TlSbP2Se6 (P21): calculated and measured properties

Band gap. Calculations give 2.12 eV with DD-r²SCANH with spin-orbit coupling, 2.27 eV with G0W0 with spin-orbit coupling, 2.07 eV with DFT-HSE06 and 1.68 eV with r²SCAN+rVV10. Experiment gives 1.68 eV (powder, diffuse reflectance).